{"formula": "yttrium orthoniobate", "sg": "Cmmm", "case": "at 12 GPa", "xc": "DFT-r2SCAN", "theoretical band gap Eg [eV]": 2.86, "expt.": "YNbO4 (monoclinic fergusonite, C2/c) at ambient pressure: band gap = 4.56 eV (powder, 300 K, diffuse reflectance)"}
{"formula": "Hf5ZrN6", "sg": "P2/m", "xc": "DFT (LDA)", "DOS within ~0.4 eV of EF [states/eV per atom]": 0.284}